Computed values

* sodium bismuth sulfide (R$\bar{3}$m), keeping the CuBiS$_{2}$ lattice: HISS calculated VBM–CBM gap 1.41 eV; vs lab value: NaBiS2 (alloy, Fm-3m): band gap 1.4 eV (nanostructure, optical absorption)
* HfCrSi$_{2}$C$_{4}$ (P3m1): r²SCAN ΔE$_{f}$ -0.05 eV/atom
* MgSbSeSI (C2/m): r²SCAN calculated density 4.749 g/cm^3, average nearest-neighbour interatomic distance 2.654 Å, unit-cell edge length a 13.57 Å, unit-cell edge length b 4.014 Å, c-axis lattice parameter 9.877 Å, angle between the a and c axes of the conventional cell 93.67 deg
* BaSn$_{2}$Te$_{3}$ (P$\bar{3}$m1): r²SCAN cell volume per atom 36.3 Å³ per atom
* aluminum (R$\bar{3}$m): r²SCAN cell volume per atom 15.9 Å³ per atom; vs lab value: Al (Fm-3m): volume 16.41 Å³/atom (diffraction)
* TiNbCoSi$_{2}$ (I$\bar{4}$m2): PBEsol cell volume per atom 14.9 Å³ per atom
* HRhSe2 (No. 31): PBEsol+DMFT maximum dynamically screened moment of a d shell in the paramagnetic state 0.000 μ_B, largest unscreened (instantaneous) d-shell local moment 1.172 μ_B
* In$_{4}$Pb$_{3}$GeTe$_{4}$ (Cm): r²SCAN+rVV10 calculated VBM–CBM gap 0.00 eV
* V5Ga (Cmmm): HSE06 (remark: without LO-TO splitting) highest phonon wavenumber at q = 0 (without LO–TO splitting) 320 cm-1
* Ag$_{2}$Au$_{2}$SnPbO$_{4}$ (C2): LAK (remark: doubtful: it includes the strain energy of another functional's geometry) ΔE$_{f}$ -0.80 eV/atom
* Pd3Cu5 (Cmmm), +2.4% uniaxial strain along [001], other dimensions held: SevenNet-0 (machine-learned potential) minimum optical phonon frequency ω$_{min}$ at the Γ point (imaginary modes negative) 56.27 cm-1
* TaPt2S3Se3 (P3m1): rVV10 cell volume per atom 21.2 Å³ per atom
* Pb$_{3}$SnTe$_{4}$ (R$\bar{3}$m): MACE-MPA-0 (machine-learned potential) cell volume per atom 34.8 Å³ per atom
* MgLiAgTiSe4 (I-4): r²SCAN+D3(BJ)-ATM (remark: doubtful: it includes the strain energy of another functional's geometry) ΔE$_{f}$ -1.09 eV/atom
* PtCu (P4/nmm), keeping the PtAu lattice: WC density of states within about 0.2 eV of the Fermi energy 0.936 states/eV per atom, avg. Fermi velocity v$_{F}$ 3.772 10⁵ m/s
* Bi$_{3}$S$_{3}$O$_{2}$ (I4/mmm), under uniaxial strain of +3% in the [100] direction: r²SCAN+D3(BJ)-ATM cell volume per atom 20.8 Å³ per atom; vs lab value: unstrained Bi3S3O2 (I4/mmm): volume 20.31 Å³/atom (diffraction)
* MgZn$_{2}$Hg$_{3}$Se$_{4}$Te$_{2}$ (Cm): AM05 ΔE$_{f}$ -0.48 eV/atom
* Ag$_{2}$FeSnS$_{4}$ (Fmm2): r²SCAN largest on-site spin moment 3.363 μ_B
* BaAl2GaSi (I4mm): HSE06 calculated VBM–CBM gap 0.00 eV
* SiC (P3m1): LDA cell volume per atom 10.2 Å³ per atom; vs lab value: SiC (51-layer polytype, R3m): volume 10.34 Å³/atom (diffraction)
* CaCo2SiPb (I4mm): MACE-MPA-0 (machine-learned potential) minimum optical phonon frequency ω$_{min}$ at the Γ point (imaginary modes negative) 97.01 cm-1
* Pb$_{2}$MgSnTe$_{4}$ (R3m): PBEsol minimum optical phonon frequency ω$_{min}$ at the Γ point (imaginary modes negative) 43.20 cm-1
* BaCaZnTe3 (Cmcm), +4.5% shear strain between [001] and [100]: r²SCAN average nearest-neighbour interatomic distance 2.887 Å, minimum first-shell coordination distance d$_{min}$ of Zn 2.638 Å, longest Zn–X distance (X = first-shell neighbor) 2.773 Å
* ZrV$_{3}$Co$_{2}$ (Fmm2): MACE-MPA-0 (machine-learned potential) ΔE$_{f}$ -0.05 eV/atom
* B$_{6}$AsP$_{3}$Sb$_{2}$ (P1): r²SCAN (remark: doubtful) average high-frequency dielectric constant 9.868, n$_{avg}$ (long-wavelength limit, mean over directions) 3.141
* TaZn (P4/mmm): WC calculated VBM–CBM gap 0.00 eV
* Sn3Ge5 (Pmm2): PBEsol density of states within about 0.2 eV of the Fermi energy 0.079 states/eV per atom
* Pt$_{3}$Zn (Fmmm): LDA cell volume per atom 14.4 Å³ per atom; vs lab value: Pt3Zn (Pm-3m): volume 14.75 Å³/atom (diffraction)
* BaHgPH (P4/nmm): PET-MAD-S 1.6 (machine-learned potential) ΔE$_{f}$ -0.52 eV/atom
* L10 VIr (P4/mmm): AM05 cell volume per atom 13.4 Å³ per atom; vs lab value: volume 14.00 Å³/atom (diffraction)
* ordered Zr$_{0.5}$Ti$_{0.5}$Ni$_{3}$ (Cmmm): AM05 (remark: doubtful: it includes the strain energy of another functional's geometry) ΔE$_{f}$ -0.41 eV/atom
* Cs$_{2}$NaInI$_{4}$ (P2/m), (001) plane strained biaxially by +1%: r²SCAN energy relative to the unstrained structure 0.395 meV per atom, average in-plane normal stress (+ tensile, − compressive) 0.131 GPa